Task: estimate the PBEsol result for monoclinic Ru4PtRh3Co6 in Pm.
Answer: total magnetic moment per atom 0.80 μB/atom

Task: estimate the LDA result for tetragonal AgIn3As2Te2 in P-4m2 (remark: doubtful: it includes the strain energy of another functional's geometry).
Answer: ΔEf -0.19 eV per atom

Task: estimate the PBEsol result for tetragonal AuCu2GeTe4 in I-42m (+2% biaxial strain in the (001) plane).
Answer: volume per atom 27.1 Å3/atom

Task: estimate the PBEsol result for cubic Rb2SiH6 in Fm-3m (-2% biaxial strain in the (111) plane).
Answer: theoretical band gap 1.97 eV

Q: What does GFN1-xTB (tight binding) give for AlGa3N4 in Pmm2?
A: The Hill shear modulus is 53.74 GPa, the Hill-averaged Young's modulus is 136.2 GPa, the Poisson's ratio from the Hill-averaged bulk and shear moduli is 0.267, the Vickers hardness (empirical model) is 8.114 GPa, the longitudinal sound speed in the polycrystalline material is 5.965 km s⁻¹ and the transverse sound velocity vt of the polycrystalline aggregate is 3.363 km s⁻¹.

Q: What does r2SCAN give for CoRh in Pnma?
A: The longitudinal sound speed in the polycrystalline material is 5.796 km s⁻¹, the transverse sound velocity vt of the polycrystalline aggregate is 2.874 km s⁻¹ and the Debye temperature derived from elastic moduli is 412.8 K.

Task: estimate the HSE06 result for CaGeO3 wollastonite in P-1.
Answer: theoretical lowest direct band-gap energy E_dir 5.516 eV

Task: estimate the r2SCAN result for tetragonal W3Ni4 in I4/mmm.
Answer: density 14.54 g/cm^3, ⟨dNN⟩ 2.529 Å, unit-cell edge length a 3.110 Å, lattice parameter c 18.57 Å and mean first-shell distance ⟨R⟩ for the W site 2.723 Å

Task: estimate the PBEsol result for γ-Ge3N4 in Fd-3m (-2.4% biaxial strain in the (110) plane, other dimensions held).
Answer: onset of the high-absorption region (α ≥ 10/μm) 4.176 eV, reflectance at 589 nm 20.80 %, refractive index at 589 nm 2.677, imaginary refractive index (589 nm) 0.001, refractive index at 193 nm 3.325 and imaginary refractive index (193 nm) 1.127
In the lab, unstrained Ge3N4 (Fd-3m) shows a refractive index of 2.4 (Brillouin scattering combined with laser ultrasonics).

Q: What does r2SCAN give for trigonal Cd3ZnSeTe3 in P3m1?
A: The bulk modulus B0 is 45 GPa.

Task: estimate the r2SCAN result for K2BaSnI6 in R3 (at 4 GPa).
Answer: volume per atom 38.8 Å3/atom

Task: estimate the r2SCAN result for NaAlSe2 in P-3m1 (remark: without LO-TO splitting).
Answer: highest-frequency Γ mode without LO–TO splitting 385 cm-1